DFT results

Within PET-OMat-S (machine-learned potential), Ba2ZrSnO6 in P4/mmm (P4/mmm order with 33% unlike pairs) is found to have a volume of 14.9 Å³ per atom.
Within AM05, GaReZn4 in F-43m is found to have a volume of 13.8 Å³ per atom.
Within r2SCAN+rVV10, ReSnTe4 in P3m1 is found to have a density of states within about 0.2 eV of the Fermi level of 0.776 states/eV per atom.
NbScGe4 in F222 (lattice fixed to that of ScNbSi4) was studied in DFT-PBE, where its density of states within about 0.2 eV of the Fermi level equals 0.319 states/eV per atom.
SbNbF8 in C2/m was studied in PBE+D3(BJ), where its mean distance from the Nb site to its 6 nearest neighbours equals 1.957 Å.
B1 ZnO ((001)-plane biaxial strain: +4.5%) was studied in DFT-PBE, where its lowest optical phonon at the zone centre (negative if imaginary) equals -78.87 cm⁻¹ and its mean electronic relative permittivity equals 5.654. Measurements on unstrained ZnO (2H, P63mc) find an electronic permittivity of 3.72.
Within DFT-PBEsol, PbSnZr2O6 in P4/mmm (remark: doubtful) is found to have a mean electron mass of 0.25 electron masses.
Ni in Fm-3m was studied in DFT-PBE, where its density of states within about 0.2 eV of the Fermi level equals 1.668 states/eV per atom, its mean Fermi velocity equals 2.846 10⁵ m/s, its spin polarisation near the Fermi level equals -79.20 % and its largest spin moment on one atom equals 0.702 μB. As measured, it has an ordered moment of 0.6 μB (fcc, for Ni, 0 K, neutron diffraction).
PtIrMo5Nb in Pmm2 was studied in DFT-PBE, where its energy of formation equals -0.16 eV per atom.
Within PBE+D3(BJ), AlB3P4 in P-6m2 is found to have a mean electron mass of 0.31 electron masses.
cubic NbN was studied in MS2, where its volume equals 10.6 Å³ per atom. Experimentally, it has a volume of 10.50 Å³/atom (diffraction).
Within DFT-PBE, CoLiPO4 in Pnma (+1.5% [010] uniaxial strain) is found to have a longest distance from Co to its first shell of neighbours of 2.314 Å and a mean transverse strain of -0.377 %.
Within DFT (r2SCAN), TiC3O8 in C2 is found to have a calculated band gap of 2.99 eV.
Mg2AuNi in P4/mmm ((110)-plane biaxial strain: +0.5%) was studied in revPBE, where its volume equals 16.7 Å³ per atom.
Cu2TeSe in P-6m2 (-2% biaxial strain in the (0001) plane) was studied in revPBE, where its density of states within about 0.2 eV of the Fermi level equals 0.626 states/eV per atom, its energy relative to the unstrained cell equals 3.930 meV/atom and its mean in-plane stress, positive in tension equals -1.330 GPa.
TaHfSe4 in P2/m was studied in DFT (LDA), where its density of states within about 0.2 eV of the Fermi level equals 0.366 states/eV per atom.